First-principles data

With PBE+D2, we obtain for NiAsSe$_3$ in C2/m (-3.6% biaxial strain in the (001) plane) a theoretical electronic band gap of 0.0 eV.
With HSE06@PBE, we obtain for AlTaO$_4$ in C2/c (+2.25% biaxial strain in the (001) plane) a theoretical electronic band gap of 5.4 eV.
With rev-vdW-DF2, we obtain for TiPbS2Se2 in P3m1 (+1.5% biaxial strain in the (0001) plane) a theoretical electronic band gap of 0.0 eV.
Calculations on LiBiO$_3$ in R3c (on the lattice of LiNbO3) with HSE06@PBE yield a theoretical electronic band gap of 2.1 eV. Measurements on unstrained LiBiO3 (Pccn) find an optical gap of 1.7 eV (diffuse reflectance).
With HSE06@PBE, we obtain for cubic BAs in F-43m (+1% biaxial strain in the (001) plane) a theoretical electronic band gap of 1.6 eV. Measurements on unstrained BAs (zincblende, F-43m) find a band gap of 1.82 eV.
Calculations on VWN$_2$Se$_2$ in P4/mmm (+3% biaxial strain in the (001) plane, other dimensions held) with PBE+D3(BJ) yield a theoretical electronic band gap of 0.0 eV.
Calculations on ordered Sb$_2$SeS$_{0.5}$Te$_{1.5}$ in Cm (+4.5% biaxial strain in the (010) plane, other dimensions held) with PBEsol+D3(BJ) yield a theoretical electronic band gap of 0.0 eV.
Calculations on MgCuN in F$\bar{4}$3m with HSEsol yield a theoretical electronic band gap of 0.0 eV.
With HSE06@PBE, we obtain for B$_6$N$_5$P in Cm (+2.4% biaxial strain in the (001) plane, other dimensions held) a theoretical electronic band gap of 2.9 eV.
With HSE06@PBE, we obtain for ordered Mg$_{0.5}$Zn$_{0.5}$SiO$_3$ in Cm a theoretical electronic band gap of 5.6 eV.
With LDA, we obtain for a free-standing 2D crystal of Mo$_3$S$_4$Se$_2$ (-0.5% biaxial strain in its plane) a theoretical electronic band gap of 1.8 eV.
Calculations on a free-standing 2D crystal of Bi$_2$Te$_2$Se (+0.75% biaxial strain in its plane) with HSE06@PBE (remark: doubtful: the step to a band edge, which was taken from another method's bands, may not hold here) yield a theoretical electronic band gap of 1.3 eV.
Calculations on CaSeO$_4$ in F$\bar{4}$3m with revTPSS yield a theoretical electronic band gap of 3.1 eV.
With HSE06@PBE, we obtain for Li2CO3 in C2/m a theoretical electronic band gap of 6.6 eV. Experiment gives Li2CO3 (C2/c) an optical gap of 7.5 eV (roughly, between 7.1 and 7.6 eV by the onset's assumed shape, at 295 K, by reflection electron energy loss spectroscopy).
Calculations on cubic diamond (C) (+1.8% shear strain between [110] and [001]) with GW (G0W0@PBE) yield a theoretical electronic band gap of 5.4 eV. Experiment gives unstrained C (diamond, Fd-3m) a band gap of 5.4 eV (0 K).
Calculations on ScNbPS$_2$ in R3m (-1% biaxial strain in the (0001) plane) with optB88-vdW yield a theoretical electronic band gap of 0.0 eV.
Calculations on In2Ga2P3As in Pmm2 with HSE06@PBE yield a theoretical electronic band gap of 1.3 eV.
Calculations on WGe2 in I4/mmm (+1.5% uniaxial strain along [001], other dimensions held) with PW91 yield a theoretical electronic band gap of 0.0 eV.
With r²SCAN, we obtain for Gd$_2$O$_3$ in P$\bar{4}$m2 a theoretical electronic band gap of 1.7 eV. Measurements on Gd2O3 (Ia-3) find a band gap of 5.6 eV.
Calculations on YNbSe$_2$Te$_2$ in P$\bar{6}$m2 (at 2 GPa) with LDA yield a theoretical electronic band gap of 0.0 eV.
Calculations on fluorite CaF$_2$ with GW (G0W0@PBE) yield a theoretical electronic band gap of 11.0 eV. In the lab, it shows a band gap of 11.8 eV (indirect).
Calculations on ordered BiSbSe$_{1.5}$Te$_{1.5}$ in Cm with HSE06@PBE yield a theoretical electronic band gap of 0.4 eV.
With HSEsol, we obtain for a free-standing 2D crystal of ordered PtS$_{1.5}$Se$_{0.5}$ a theoretical electronic band gap of 2.4 eV.
Calculations on a free-standing 2D crystal of Cd$_2$In$_2$O$_5$ with PBEsol yield a theoretical electronic band gap of 0.9 eV.